DFT results

SnGeTe2 (space group Cm) / DFT-PBEsol / volume: 29 Å³/atom
zinc metasilicate (space group Imm2) / rigid-ion Morse (force field) / volume: 9 Å³/atom; vs experiment: ZnSiO3 (C2/c): volume = 11.05 Å³/atom (diffraction)
GeSi2O6 (space group C222), +2.4% biaxial strain in the (001) plane / DFT-PBEsol / volume: 15 Å³/atom
zinc-blende GaN (space group F-43m) / GW (G₀W₀@PBE) / calculated direct band gap: 2.935 eV; vs experiment: band gap = 3.3 eV (zincblende, 0 K, direct)
TiTaTe4 (space group P-3m1), uniaxial strain ε = -4.5% along [11-20] / DFT (LDA) / density of electronic states g(E) within roughly 0.2 eV on either side of the Fermi level: 0.622 states/eV per atom / elastic strain energy: 16.45 meV/atom / uniaxial stress (+ tensile, − compressive): -4.435 GPa
Al2PSb (space group R3m), at 8 GPa / DFT (r2SCAN) / electron band mass: 0.32 m₀
ZrWN2 (space group R-3m) / DFT-PBE / density of electronic states g(E) within roughly 0.2 eV on either side of the Fermi level: 0.474 states/eV per atom / mean Fermi speed: 6.053 10⁵ m/s
In2GeSiO7 (space group Cm), +2.4% (010) biaxial strain / PBE0@PBE / calculated direct band gap: 4.549 eV
BaCaTi2O6 (space group P4/mmm), +1% uniaxial strain along [110] / PET-OMAD-S (machine-learned potential) / elastic strain energy: 1.030 meV/atom / uniaxial stress (+ tensile, − compressive): 2.736 GPa
NbRuO4 (space group Cmmm), -1% (010) biaxial strain / DFT-PBEsol / density of electronic states g(E) within roughly 0.2 eV on either side of the Fermi level: 0.681 states/eV per atom / elastic strain energy: 4.923 meV/atom / mean in-plane stress (negative in compression): -6.892 GPa
PbZn3S4 (space group R3m) / DFT-PBE (remark: doubtful: it includes the strain energy of another functional's geometry) / formation energy: -0.6 eV/atom
2H-silicon carbide / revTPSS / formation energy: -0.4 eV/atom; vs experiment: SiC (phase not stated): formation enthalpy = -15 kcal/mol, or -0.325 eV/atom (298 K)